Computed values

monoclinic CoPt7Ge2 in Cm
functional: PBEsol+SOC
maximum site-projected spin moment: 1.777 μ_B
largest single-atom μ_orb (magnitude): 0.082 μ_B

SrLu2S2H4 in I4/mmm, +1% uniaxial strain along [100], other dimensions held
functional: r²SCAN
remark: without LO-TO splitting
ω_max(Γ): 1126 cm⁻¹

scheelite-type ScVO4
functional: GGA-PBEsol
theoretical energy band gap: 2.35 eV
observed: ScVO4 (I41/amd): optical gap 3.49 eV (77 K, lowest band of the luminescence excitation spectrum)

Cs2TeCl4IBr in I4mm
functional: PET-OMat-S (machine-learned potential)
cell volume per atom: 39.0 Å³ per atom

monoclinic Fe2As2O7 in C2/m
functional: CHGNet 0.3.0 (machine-learned potential)
remark: doubtful: it relaxed to a cell whose proportions differ from the given one's by over 8%
lowest q = 0 optical phonon frequency ν_opt (minus sign if imaginary): -71.01 cm⁻¹

trigonal TiW5Al2C4 in P3m1
functional: PET-OMAD-S (machine-learned potential)
compression modulus: 219 GPa

orthorhombic GaBNP in Pmc21
functional: LDA
theoretical energy band gap: 0.28 eV

orthorhombic ordered NbAs0.125P0.875 in Cmm2, under 12 GPa
functional: r²SCAN
lowest q = 0 optical phonon frequency ν_opt (minus sign if imaginary): 95.45 cm⁻¹

monoclinic ordered Mg0.25Cd0.75S0.5Te0.25Se0.25 in Cm
functional: r²SCAN
mean clamped-ion dielectric constant: 5.664
n∞ (orientational average): 2.380

monoclinic AuNO2F6 in P2/m, under 1.5 GPa
functional: B3LYP
theoretical energy band gap: 4.26 eV

tetragonal SrMg2Sn2 in I4/mmm, +2.4% [110] uniaxial strain, lateral dimensions fixed
functional: HSE06
remark: without LO-TO splitting
ω_max(Γ): 243 cm⁻¹

rhombohedral YB in R-3m
functional: PET-OMAD-S (machine-learned potential)
lowest q = 0 optical phonon frequency ν_opt (minus sign if imaginary): 137.5 cm⁻¹

trigonal Ga2AlN2P in P3m1, (11-20)-plane biaxial strain: +2%
functional: HSE06
density of states N(E) averaged over approximately EF ± 0.2 eV: 0.043 states/eV per atom

orthorhombic FrLiS in Cmcm
functional: r²SCAN
E_f: -1.19 eV/atom

Ti3AgGa2 in P4/mmm
functional: r²SCAN+D3(BJ)
density of states N(E) averaged over approximately EF ± 0.2 eV: 0.831 states/eV per atom

monoclinic YInGaAlN4 in Pm
functional: LDA
cell volume per atom: 13.2 Å³ per atom

MgRuGa in Pmmm, +2.4% biaxial strain in the (100) plane
functional: GGA-PBEsol
remark: without LO-TO splitting
ω_max(Γ): 298 cm⁻¹

zinc-blende MnN in F-43m
functional: GGA-PBEsol
elastic stiffness c44: 12.28 GPa
ν (Hill average): 0.465
polycrystalline longitudinal sound velocity: 7.281 km/s
S-wave velocity of the polycrystalline material: 1.875 km/s
Debye temperature derived from elastic moduli: 303.0 K

triclinic NO2 in P-1, under 2 GPa
functional: sX-LDA
theoretical smallest direct gap: 3.971 eV

tetragonal NaCu2PSe4 in I-42m
functional: r²SCANh
theoretical smallest direct gap: 2.066 eV

tetragonal CsZn4BiAs2 in P4/mmm
functional: HISS
cell volume per atom: 25.5 Å³ per atom

orthorhombic Ba2MgInZn2Ga4 in C222, -1.5% biaxial (001) strain at constant perpendicular cell length
functional: GGA-PBEsol
remark: without LO-TO splitting
ω_max(Γ): 253 cm⁻¹

rhombohedral LaPdGaSn in R3m, same cell size and shape as LaPdGaAl
functional: HSE06
theoretical energy band gap: 0.00 eV

tetragonal Ni5PTe2 in I4/mmm
functional: rVV10
E_f: -0.18 eV/atom